When clinopyroxene magnesium metagermanate is calculated with TASK, the calculated max. energy gap near E_F is 4.607 eV and the calculated occupied-unoccupied gap is 4.607 eV. In the lab, MgGeO3 (Pbca) shows an optical gap of 5.68 eV (polycrystal, 295 K, diffuse reflectance).

We ran PBEsol on B replacing N (B_N) in LiUN2 (I4_1/amd) (substituted fraction x = 1/16) and found that its cell length a is 4.336 Å, its c is 11.05 Å, its ⟨d⟩ from the doped site to its 5 NNs is 2.282 Å and its ΔV_atom/V_atom is 0.894 %.